* Cl5 In1 Sn2 [I4/mcm]: r2SCAN+rVV10 mean atomic volume 27 Å³ per atom
* hexagonal yttrium orthoferrite [P63cm]: r2SCAN+U mean atomic volume 13 Å³ per atom [experimental value: YFeO3 (Pnma): volume = 11.19 Å³/atom (diffraction)]
* In1 Se2 Y1 [R-3m]: r2SCAN+rVV10 mean atomic volume 28 Å³ per atom
* Ga2 Mo1 Nb1 Zn4 [P4/mmm]: DFT (r2SCAN) mean atomic volume 15 Å³ per atom